Calculated properties

Compound	Space group	System	Method	Remark	Result	measured
Ce2S2Te	I4/mmm	-	LDA	-	density of states within about 0.2 eV of the Fermi level 3.612 states/eV per atom; spin polarisation near the Fermi level 96.67 %; largest spin moment on one atom 0.909 μB	-
NaLa2TlSe3S	C2/m	ordered C2/m structure with 50% unlike-atom pairs	HSE06	-	formation energy -1.8 eV/atom	-
VHfCN	R3m	under uniaxial strain of +1.5% in the [1-100] direction, other dimensions fixed	PBEsol	-	density of states within about 0.2 eV of the Fermi level 0.456 states/eV per atom; mean Fermi velocity 3.982 10⁵ m/s; energy relative to the unstrained cell 3.645 meV/atom; uniaxial stress, positive in tension 7.631 GPa	-
BaMgAg2As2O8	P-3	-	SevenNet-0 (machine-learned potential)	-	elastic constant C44 24.87 GPa; Poisson's ratio (Hill average) 0.333; longitudinal speed of sound in a polycrystal 4.450 km/s; transverse speed of sound in a polycrystal 2.225 km/s; elastic Debye temperature 306.0 K	-
Ba2MnO3	P-3m1	at p = 16 GPa	HSE06	doubtful: two programs disagree under PBEsol	lattice constant a 3.471 Å; longest distance from O to its first shell of neighbours 2.591 Å	-
ReFe	Pmma	-	PBEsol	-	transverse speed of sound in a polycrystal 3.368 km/s; elastic Debye temperature 485.4 K	-
Pd4AuNiSn4	Pm	-	MACE-MPA-0 (machine-learned potential)	-	volume 19 Å³/atom	-
In8N3As4P	P3m1	-	HSE06	-	theoretical band gap 0.0 eV	-
PbWO4	I4_1/a	in the CaWO4 lattice	PBEsol	-	mean distance to the nearest neighbour 1.904 Å; mean distance from the Pb site to its 8 nearest neighbours 2.460 Å	-
FeRuGa	P1	-	PBEsol	-	density of states within about 0.4 eV of the Fermi level 0.938 states/eV per atom; spin polarisation near the Fermi level -6.14 %; largest spin moment on one atom 2.334 μB; energy relative to the Amm2 order 26.41 meV/atom	-
Ru3Rh3Al2	Pmmm	-	HSE06	without LO-TO splitting	highest zone-center phonon frequency 295 cm-1	-
HgInTeI	P3m1	(0001)-plane biaxial strain: -0.8%	r2SCAN+D3(BJ)	-	volume 36 Å³/atom	-
MoReS2Te2	Cm	strained +3.6% in shear between [001] and [010]	optB88-vdW	-	density of states within about 0.4 eV of the Fermi level 0.270 states/eV per atom	-
Y2GdScS6	C2/m	-	r²SCAN	-	mean electron effective mass 0.49 m_e	-
Ni2Mo3O8	P6_3mc	under uniaxial strain of +2% in the [0001] direction, other dimensions fixed	PBEsol+DMFT	doubtful: a label or description may not fit the structure that was computed	theoretical band gap 0.7 eV	unstrained Ni2Mo3O8 (polar hexagonal A2Mo3O8 (kamiokite type), P63mc): band gap = 1.7 eV (single crystal, optical transmittance)
PbCd2S3	P3m1	-	MS0	-	formation energy -0.5 eV/atom	-